Simulation summary

According to r2SCAN, K3AsSe3(111) (P2_13) has a surface formation energy of 0.27 J/m2. At the HSE06 level, clinopyroxene magnesium metagermanate (C2/c) shows a calculated energy gap of 4.64 eV. Experiment gives MgGeO3 (Pbca) an optical gap of 5.68 eV (polycrystal, 295 K, diffuse reflectance). According to r2SCAN, Li3TlCl6 (C2/m) has a magnetization M of 0.00 Bohr magnetons per atom. At the r2SCAN level, CaCuPb3 (Cmmm) shows a ρ of 8.54 g/cc, a formation energy ΔEcp relative to the most competing phases of 165 meV atom⁻¹, an atomization energy per atom of 3.05 eV/atom and a N(EF) of 0.37 per eV per atom.